DFT results

orthorhombic LaRhSn<sub>2</sub> [Cmcm, No. 63], (100) facet, 11.3 Å slab
functional: PBEsol
mean density of states in a window of roughly ±0.2 eV centred on E<sub>F</sub>: 0.665 states/eV per atom

orthorhombic Ba<sub>3</sub>In<sub>2</sub>Ge<sub>2</sub> [Immm, No. 71], (100) facet, 8.9 Å slab
functional: r2SCAN
mean density of states in a window of roughly ±0.2 eV centred on E<sub>F</sub>: 0.860 states/eV per atom

orthorhombic NiSbAs [Pmn2<sub>1</sub>, No. 31], (110) facet, 8.9 Å slab
functional: r2SCAN
mean density of states in a window of roughly ±0.2 eV centred on E<sub>F</sub>: 0.212 states/eV per atom

D019 WIr3 [P63/mmc]
functional: PBEsol
mean density of states in a window of roughly ±0.2 eV centred on E<sub>F</sub>: 0.520 states/eV per atom

rock-salt NpS
functional: OFR2
mean density of states in a window of roughly ±0.2 eV centred on E<sub>F</sub>: 1.937 states/eV per atom
average v<sub>F</sub>: 1.485 10⁵ m/s
spin polarisation near the Fermi level: 65.88 %
max. atomic spin moment m<sub>s</sub>: 3.508 μB
experiment: ordered moment 0.9 μB (for Np)

NiCu<sub>2</sub>Al<sub>2</sub>, (010)-oriented film, ~7 Å thick ({001} of the parent tetragonal lattice), outermost Al replaced by In
functional: HSE06
remark: doubtful
mean density of states in a window of roughly ±0.2 eV centred on E<sub>F</sub>: 0.324 states/eV per atom

Zr4CuSe4S4 [F-43m], (001) surface, 15.6 Å film
functional: HSE06
mean density of states in a window of roughly ±0.2 eV centred on E<sub>F</sub>: 0.206 states/eV per atom

tetragonal ScTi<sub>4</sub>In<sub>5</sub> [P4/mmm, No. 123], (110) facet, 8.5 Å slab
functional: r2SCAN
mean density of states in a window of roughly ±0.2 eV centred on E<sub>F</sub>: 0.531 states/eV per atom

rhombohedral PtAg<sub>3</sub> [R-3m, No. 166], (11-20) facet, 8.4 Å slab
functional: WC
remark: doubtful
mean density of states in a window of roughly ±0.2 eV centred on E<sub>F</sub>: 0.404 states/eV per atom

tetragonal CaPdAuAg [I-4m2, No. 119]
functional: optB88-vdW
mean density of states in a window of roughly ±0.2 eV centred on E<sub>F</sub>: 0.261 states/eV per atom
average v<sub>F</sub>: 8.918 10⁵ m/s

monoclinic FePdNi<sub>4</sub> [C2/m, No. 12], (100) facet, 11.3 Å slab
functional: PBEsol
mean density of states in a window of roughly ±0.2 eV centred on E<sub>F</sub>: 1.108 states/eV per atom
spin polarisation near the Fermi level: -68.54 %
max. atomic spin moment m<sub>s</sub>: 2.845 μB

VAu3 [P4/nmm]
functional: LDA
mean density of states in a window of roughly ±0.2 eV centred on E<sub>F</sub>: 0.736 states/eV per atom